Calculated properties

We ran r²SCAN on Sr2CuGa (R3m) and found that its electrical resistivity at 300 K is 46.2 μΩ·cm.
We ran PBEsol on the magnesium mercury zinc sulfide MgHgZn2S4 (I-42m) and found that its CBM effective mass is 0.17 m_e.
When Pb3HgS2Te2 (P3m1) is calculated with r²SCAN, the calculated density is 6.387 g cm⁻³, the mean nearest-neighbour distance is 2.825 Å, the lattice parameter a is 4.909 Å, the c lattice constant is 14.22 Å and the average distance from the Pb site to its 4 nearest neighbors is 2.954 Å.
When Cs2K2Mg4SbAs3 (I4mm) (+0.75% biaxial strain parallel to (001)) is calculated with PBEsol, the total energy per atom referenced to zero strain is 0.531 meV/atom and the mean in-plane normal stress in the tension-positive convention is 0.375 GPa.
We ran SCAN on Zn2CuAs (Fm-3m) and found that its N(E) within ~0.2 eV of E_F is 0.209 states/eV per atom and its average band velocity magnitude at E_F is 8.496 10⁵ m/s.
We ran HSE06 on intermetallic Rh2NiZn4 (I4/mmm) and found that its calculated energy gap is 0.00 eV.
We ran vdW-DF2 on D022 VNi3 and found that its N(E) within ~0.2 eV of E_F is 0.781 states/eV per atom and its average band velocity magnitude at E_F is 2.483 10⁵ m/s.
We ran HSE06 on Al4As2PSb (I-4) and found that its formation energy per atom is -0.54 eV atom⁻¹.
When the scandium indium aluminum nitride Sc4In2AlN7 (R3m) is calculated with HISS, the calculated minimum direct band gap is 3.555 eV.
When the cadmium mercury zinc sulfide CdHgZn2S4 (R3m) is calculated with PBEsol, the hole effective mass m_h* harmonically averaged over directions is 0.291 m_e, the G_H is 22.65 GPa, the E_Hill is 61.09 GPa, the C11 is 98.83 GPa and the C12 is 48.57 GPa.
We ran r²SCAN on the zinc lead oxide ZnPb3O4 (Pmm2) and found that its CBM effective mass is 0.72 m_e.
When CsYSTe (R3m) is calculated with HISS (remark: without LO-TO splitting), the highest-frequency Γ mode without LO–TO splitting is 241 cm^-1.
We ran HSE06 on the hafnium tin oxide HfSnO4 (C2/c) and found that its calculated energy gap is 4.92 eV.
When Ca3SiO (Imma) is calculated with HSE06, the calculated energy gap is 0.53 eV. In the lab, Ca3SiO (Imma) shows a band gap of 0.87 eV (powder, diffuse reflectance).
We ran PBEsol on Rb4STe (R-3m) and found that its CBM effective mass is 0.31 m_e.
We ran HSE06 on intermetallic CaRhGa (P4/nmm) and found that its calculated energy gap is 0.00 eV.
When intermetallic MnRuSn4 (I422) is calculated with HSE06, the N(E) within ~0.4 eV of E_F is 0.379 states/eV per atom, the DOS spin polarization near E_F is -17.02 %, the maximum zone-centre phonon frequency ω_max of the modelled cell is 222.0 cm^-1, the highest spin magnetic moment among all atomic sites is 4.029 μB and the mixing energy relative to MnSn2 and RuSn2 in the I4/mcm structure is -29.56 meV/atom.
We ran r²SCAN+rVV10 on CsBeAs (P4/nmm) and found that its calculated minimum direct band gap is 0.827 eV.
We ran BLYP on intermetallic NbCu2 (I4/mmm) (cell parameters taken from NbNi2) (remark: without LO-TO splitting) and found that its highest-frequency Γ mode without LO–TO splitting is 268 cm^-1.
When intermetallic MgZr2Ti (P4/mmm) is calculated with HISS+SOC, the N(E) within ~0.2 eV of E_F is 0.529 states/eV per atom and the average band velocity magnitude at E_F is 3.084 10⁵ m/s.
We ran r²SCAN+rVV10 on ordered Sn0.75Ge0.25Se2 (P2/m) and found that its calculated energy gap is 0.51 eV.
We ran HSE06 on V2TiSiC4 (P3m1) (cell parameters taken from Ta2TiSiC4) (remark: without LO-TO splitting) and found that its highest-frequency Γ mode without LO–TO splitting is 667 cm^-1.
When Ta2VNi (P4/mmm) is calculated with PBEsol (remark: without LO-TO splitting), the highest-frequency Γ mode without LO–TO splitting is 271 cm^-1.
When zinc-blende CdSe (F-43m) (+2% biaxial strain in the (110) plane) is calculated with AM05, the average volume per atom is 29.3 Å³/atom. Experimentally, unstrained CdSe (P63mc) has a volume of 28.05 Å³/atom (diffraction).
We ran r²SCAN on pseudobrookite-type MgTi2O5 and found that its lowest zone-center optical phonon frequency (negative if imaginary) is 120.5 cm^-1.
When In6GaP3As4 (R3m) is calculated with SCAN (remark: doubtful: the gap is so narrow that the bands may be crossed or inverted), the calculated energy gap is 0.14 eV.
We ran PBEsol on intermetallic Ti5W3 (Cmmm) and found that its N(E) within ~0.2 eV of E_F is 1.516 states/eV per atom, its G_H is 43.49 GPa, its E_Hill is 120.7 GPa, its Poisson's ratio ν_H in the Hill approximation is 0.388, its longitudinal sound speed in the polycrystalline material is 4.769 km/s and its isotropic aggregate V_S is 2.039 km/s.
We ran PBEsol on CaZnGeSe4 (I-4) and found that its hole effective mass m_h* harmonically averaged over directions is 0.909 m_e, its G_H is 6.86 GPa, its E_Hill is 18.57 GPa, its C11 is 55.11 GPa and its C12 is 15.66 GPa.
When Cu2GaBTe4 (I-4) (uniaxial [100] strain of +0.5%) is calculated with HSE06, the calculated energy gap is 1.56 eV.
When the hafnium nitride Hf3N (P6_322) is calculated with PBEsol, the C33 is 297.9 GPa, the C44 is 83.94 GPa, the Poisson's ratio ν_H in the Hill approximation is 0.282, the longitudinal sound speed in the polycrystalline material is 4.521 km/s, the isotropic aggregate V_S is 2.492 km/s and the elastic Debye temperature θ_D is 321.6 K.
When Pd3AgCu2 (P-3m1) (+3.6% shear strain between [11-20] and [0001]) is calculated with r²SCAN (remark: without LO-TO splitting), the highest-frequency Γ mode without LO–TO splitting is 246 cm^-1.
We ran HSE06 on BaAgAu2Ga (I-4m2) and found that its N(E) within ~0.2 eV of E_F is 0.357 states/eV per atom.